DFT results

LAK run on alpha-CoI2 in No. 164 finished: a = 4.133 Å, lattice parameter c = 6.796 Å [expt.: a = 3.96 Å]
r²SCAN+D3 run on Na2CdGe2Se6 in Cc finished: a = 7.529 Å, b-axis length = 13.206 Å, lattice parameter c = 12.102 Å, interaxial angle β = 98.44 degrees
DFT-PBEsol run on K2Si2O5 in No. 9 finished: a = 16.577 Å, b-axis length = 11.244 Å, lattice parameter c = 9.988 Å, interaxial angle β = 116.67 degrees
SCAN run on Tl2Ba2CaCu2O8 in I4/mmm finished: a = 3.849 Å, lattice parameter c = 29.824 Å [expt.: a = 3.855, c = 29.318 Å (O8+delta)]
optB88-vdW run on pyrite FeS2 finished: a = 5.432 Å [expt.: a = 5.418 Å (pyrite)]
optB86b-vdW run on potassium indium sulfide (KInS2) in No. 15 finished: a = 11.012 Å, b-axis length = 11.011 Å, lattice parameter c = 15.010 Å, interaxial angle β = 100.70 degrees
PBE+D3 run on thallium vanadium sulfide (Tl3VS4) in No. 217 finished: a = 7.500 Å [expt.: a = 7.497 Å (cubic)]
MS2 run on barium silver tin sulfide (BaAg2SnS4) in No. 23 finished: a = 6.825 Å, b-axis length = 7.254 Å, lattice parameter c = 8.195 Å [expt.: a = 6.854, b = 7.127, c = 8.117 Å (diffraction, on the paper's own axes)]
DFT-PBE run on L21 Ni2TiGa finished: a = 5.894 Å [expt.: a = 5.88 Å (diffraction)]
DFT (LDA) run on calcium aluminum oxide (Ca12Al14O33) in No. 82 finished: a = 11.860 Å, lattice parameter c = 11.759 Å
vdW-DF-cx run on Bi6Cu3S10I in Pnma finished: a = 17.313 Å, b-axis length = 3.970 Å, lattice parameter c = 27.140 Å [expt.: a = 17.476, b = 4.008, c = 27.391 Å (296 K, diffraction, on the paper's own axes)]
revPBE+D3 run on green phase BaY2CuO5 finished: a = 12.154 Å, b-axis length = 5.662 Å, lattice parameter c = 7.151 Å [expt.: a = 12.188, b = 5.662, c = 7.132 Å (diffraction, on the paper's own axes)]
B3LYP run on Ba4B11O20F in No. 36 finished: a = 19.036 Å, b-axis length = 10.898 Å, lattice parameter c = 8.756 Å [expt.: a = 18.811, b = 10.715, c = 8.603 Å (296 K, diffraction, on the paper's own axes)]
BLYP run on Ba3Sr2Ti5O15 in C2/m finished: a = 17.079 Å, b-axis length = 5.698 Å, lattice parameter c = 6.980 Å, interaxial angle β = 105.80 degrees
rVV10 run on Rh2VSn in I4/mmm finished: a = 4.109 Å, lattice parameter c = 7.453 Å [expt.: a = 4.062, c = 7.291 Å (diffraction)]
DFT (r2SCAN) run on B4C in No. 8 finished: a = 8.751 Å, b-axis length = 5.593 Å, lattice parameter c = 5.046 Å, interaxial angle β = 118.82 degrees
B3LYP run on hexagonal TbInO3 in No. 185 finished: a = 6.372 Å, lattice parameter c = 12.371 Å [expt.: a = 6.309, c = 12.307 Å (273 K, diffraction)]
DFT-PBE run on monoclinic Cu2GeS3 in Cc finished: a = 6.492 Å, b-axis length = 11.317 Å, lattice parameter c = 6.533 Å, interaxial angle β = 109.20 degrees [expt.: a = 6.44, b = 11.32, c = 6.43 Å (on the paper's own axes)]
HSE06+D3 run on YbB6 in Pm-3m finished: a = 4.093 Å [expt.: a = 4.13 Å (D2_1 (CaB6 type))]
r²SCAN+D3 run on alpha-BiNbO4 finished: a = 5.682 Å, b-axis length = 11.671 Å, lattice parameter c = 4.992 Å [expt.: a = 5.683, b = 11.717, c = 4.985 Å (diffraction, on the paper's own axes)]
revPBE run on tiemannite (HgSe) finished: a = 6.328 Å [expt.: a = 6.084 Å (cubic)]
LAK run on half-Heusler DyNiSb finished: a = 6.406 Å [expt.: a = 6.298 Å (MgAgAs type (half-Heusler))]
DFT (r2SCAN) run on calcium iodide (CaI2) in No. 164 finished: a = 4.515 Å, lattice parameter c = 7.248 Å [expt.: a = 4.48, c = 6.96 Å (diffraction)]
hybrid DFT (HSE06) run on Y-Rh compound YRh2 in No. 227 finished: a = 7.475 Å [expt.: a = 7.459 Å (C15 Cu2Mg type)]